Simulation summary

Within r²SCAN, monoclinic CaAu₄Ge₂ (space group C2/m) is found to have a bulk modulus K of 87 GPa.

orthorhombic CuIn₃P₂S₂ (space group Fmm2) (temperature: 600, bands: hse06, carriers: electrons, doping: 19) was studied in phonons at Γ and the response to a field (r²SCAN), where its static dielectric constant εs (AMSET input) equals 13.4 and its effective phonon energy for polar optical scattering equals 34 meV.

Within r²SCAN+rVV10, a (010) slab of orthorhombic CaIrSn₂ (space group Cmcm) is found to have an E_vac − EF of 3.1 eV.

Within r²SCAN+DMFT at 600 K with a fixed double counting, paramagnetic, from the conductivity under 0.5 eV, hexagonal DyMn₆Sn₆ (space group P6/mmm) is found to have a ħω_p (DMFT, σ(ω) integrated from 0 to 0.5 eV) of 3.24 eV.

Within r²SCAN, B19 WIr (space group Pmma) is found to have an average volume per atom of 15 A^3/atom. In the lab, it shows a volume of 14.78 Å³/atom (diffraction).

Within HSE, zircon ScVO₄ is found to have a calculated band gap of 4.2 eV. Experiment gives ScVO4 (I41/amd) an optical gap of 3.49 eV (77 K, lowest band of the luminescence excitation spectrum).

rhombohedral RbPt₄O₈ (space group R3̄m) was studied in HSE (remark: the magnetic order is undecided), where its magnetization M equals 0.1 μ_B/atom.

Within r²SCAN+rVV10, a (110) slab of monoclinic Bi₂MgSnO₆ (space group P2₁/c) is found to have a γ_surf of 1.2 J m-2.

hexagonal TmMn₂ (space group P6₃/mmc) was studied in Meep, on r²SCAN, where its photomask dense-line image contrast equals 95.5 % and its mask's best-focus shift between two pitches equals 9.2 nm.

A (111) slab of orthorhombic La₂GeP (space group Cmcm) was studied in r²SCAN (remark: perhaps lowered by a distortion), where its γ_surf equals 0.7 J m-2.

Within r²SCAN+rVV10, HfZn3 (space group P63/mmc) is found to have a width of the photon-energy range with indefinite permittivity of 0.00 eV, a chroma of 3, a CIE 1976 lightness (L*) of 79, a redness (a*) of 0.00, a CIE b* of 3 and a lowest principal plasma energy of 4.42 eV.

tetragonal Ta₃Be₂ (space group P4/mbm) was studied in r²SCAN+rVV10, where its formation energy per atom equals -0.2 eV atom⁻¹.

Within r²SCAN, orthorhombic LaS₂ is found to have a r2SCAN phonon thermal conductivity in the a direction at 300 K from Boltzmann transport theory of 3.06 W m-1 K-1, a BTE-calculated b-direction phonon thermal conductivity κph at 300 K in r2SCAN of 2.33 W m-1 K-1, a κL,c(300 K) from DFT (r2SCAN) + phonon BTE of 3.13 W m-1 K-1, a mean free path above which phonons carry half of the heat at 300 K (Boltzmann transport, r²SCAN) of 21.9 nm, a lattice contribution to the thermal conductivity at 300 K (directional average, single isotope per element, r2SCAN + BTE) of 2.85 W m-1 K-1 and a 4ph scattering rate Γ_4ph normalised by the total rate for heat-carrying modes at 300 K (BTE with r2SCAN force constants) of 4.7 %.

Within HSE, cubic Rb₂PbCl₆ (space group Fm3̄m) is found to have a calculated band gap of 2.4 eV.

Within Boltzmann equation in PBEsol, cubic Ca₆HfS₈ (space group Fm3̄m) (temperature: 300) is found to have a PBEsol-BTE ⟨κ_lat⟩ at 300 K of 5.58 W m-1 K-1, a phonon thermal conductivity κph in the direction where it is lowest, from the Boltzmann equation with the PBEsol functional at 300 K of 5.58 W m-1 K-1, a PBEsol-BTE phonon thermal conductivity anisotropy factor (maximum/minimum) at T = 300 K of 1.00, a PBEsol-BTE average phonon linewidth normalized by frequency at 300 K of 1.03 % and an interband tunnelling share of κ_lat at 300 K (Boltzmann equation, PBEsol functional) of 6.70 %.

Within DD-r²SCANH with spin-orbit coupling, α-Ge₃N₄ is found to have an excess of the smallest direct bandgap over the fundamental bandgap at the DD-r2SCANH level of 0.05 eV.

tetragonal Mg₃MnTe₄ (space group P4̄m2) was studied in PBEsol, on the structure from r²SCAN, of the electrons alone, at long wavelengths, where its refractive index calculated with the PBEsol functional equals 2.517 and its PBEsol birefringence equals 0.066.

tetragonal Cr₂GeO₆ (space group P4₂/mnm) was studied in r²SCAN+U, where its calculated band gap equals 0.0 eV.

The (001) surface of V5Cr (space group Cmmm) was studied in r²SCAN+rVV10, where its γ_surf equals 2.8 J m-2.

Within DD-r²SCANH with spin-orbit coupling, Ag2GaAlS4 (space group I-4) is found to have an excess of the smallest direct bandgap over the fundamental bandgap at the DD-r2SCANH level of 0.00 eV.

Within HSE, monoclinic Ag₂S₃ (space group C2/c) is found to have an ion-clamped dielectric constant of 4.75, a lowest zone-center optical phonon frequency of 15 cm-1 and a maximum phonon frequency ω_max at Γ (with NAC) of 493 cm-1.

Within r²SCAN, a (101) slab of tetragonal TiVFe₆ (space group P4/mmm) is found to have a γ_surf of 2.6 J m-2.

orthorhombic Pb₅Zr₂Ti₃O₁₅ (space group Pmm2) was studied in G0W0 from r²SCAN (with r²SCAN's spin-orbit coupling added), where its calculated minimum direct band gap (G0W0+SOC) equals 3.80 eV and its calculated ΔEg (direct minus fundamental, SOC-corrected G0W0) equals 0.06 eV.

Within HSE, CuPt-ordered GaAlAs₂ is found to have a phonon thermal conductivity in the direction of highest conductivity at 300 K from HSE06 Boltzmann transport calculations of 46.44 W m-1 K-1.